First-principles data

cubic perovskite SrFeO3 (space group Pm-3m)
functional: r2SCAN
net magnetic moment μ: 0.79 μB/atom
expt.: saturation moment per atom 0.7 μB (in a saturating field, 4 K, pulsed-field magnetization along [111])

Cs2CoCl4F2 (space group I4/mmm)
functional: r2SCAN
remark: doubtful: the run may have ended in a false, metastable or unconverged electronic or spin state
net magnetic moment μ: 0.34 μB/atom

ordered LaCr2Si1.5Ge0.5C (space group I4mm)
functional: PBEsol
net magnetic moment μ: 0.08 μB/atom

AlCo2Si (space group Fm-3m), (110) biaxial strain, ε_∥ = +1.6%, ε_⊥ = 0
functional: vdW-DF2
net magnetic moment μ: 0.30 μB/atom

CeOBr (space group P4/nmm)
functional: PBEsol+U
net magnetic moment μ: 0.33 μB/atom

L12 Pt3Cr (space group Pm-3m), (110) biaxial strain, ε_∥ = +2.25%, ε_⊥ = 0
functional: v2-sregTM
net magnetic moment μ: 0.71 μB/atom
expt.: Pt3Cr (Pm-3m): net moment 0.63 μB/atom (from the magnetisation, on an annealed alloy)

MgRuO4Cl (space group C2/m)
functional: HSE06
net magnetic moment μ: 0.14 μB/atom

Mn3Ge (space group Fm-3m)
functional: LDA
net magnetic moment μ: 1.91 μB/atom
expt.: Mn3Ge (D0_22, I4/mmm): saturation moment per atom 0.23 μB (298 K, composition Mn3.4Ge)

MnCs2F2Cl4 (space group I4/mmm)
functional: WC
net magnetic moment μ: 0.33 μB/atom

Ir2Ni (space group P-3m1), in the unit cell of RuIr2
functional: SCAN+rVV10
net magnetic moment μ: 0.28 μB/atom

Ba2NiN2 (space group Fmmm)
functional: optB88-vdW
net magnetic moment μ: 0.00 μB/atom

GaMn2V (space group P4/mmm)
functional: r2SCAN
remark: doubtful
net magnetic moment μ: 1.00 μB/atom
expt.: GaMn2V (L21, Fm-3m): saturation moment per atom 0.47 μB (at 4.2 or 5 K)

WNiF6 (space group R-3)
functional: HSEsol
net magnetic moment μ: 0.00 μB/atom

In2CuSc3 (space group P4/mmm)
functional: PBEsol
net magnetic moment μ: 0.03 μB/atom

D019 SnFe3 (space group P63/mmc), -1% uniaxial strain parallel to [1-100]
functional: HSE06
net magnetic moment μ: 2.16 μB/atom
expt.: SnFe3 (P63/mmc): net moment 1.7 μB/atom (at 2 K, by SQUID magnetometry, on a single crystal)

Ag2AuTi (space group I4/mmm), in the unit cell of ScAuAg2
functional: LDA
net magnetic moment μ: 0.16 μB/atom

MnScLiNaSe4 (space group P2/m)
functional: PBEsol
net magnetic moment μ: 0.50 μB/atom

ZnRhNiTa (space group I-4m2), in the unit cell of TaIrRhZn
functional: LDA (VWN)
net magnetic moment μ: 0.00 μB/atom

CrGe4 (space group Im-3m)
functional: GAM
net magnetic moment μ: 0.47 μB/atom

CoTa5 (space group P2/m)
functional: SCAN+rVV10
net magnetic moment μ: 0.16 μB/atom

Mn3CoB2 (space group Fmm2)
functional: PBEsol
net magnetic moment μ: 0.40 μB/atom

RhLi3O4 (space group Cmmm)
functional: PBEsol+SOC
net magnetic moment μ: 0.00 μB/atom

CuPt2Co (space group P4/mmm)
functional: HSE12s
net magnetic moment μ: 0.74 μB/atom

Fe2Ni3Pt (space group P4/mmm)
functional: PBEsol
net magnetic moment μ: 1.23 μB/atom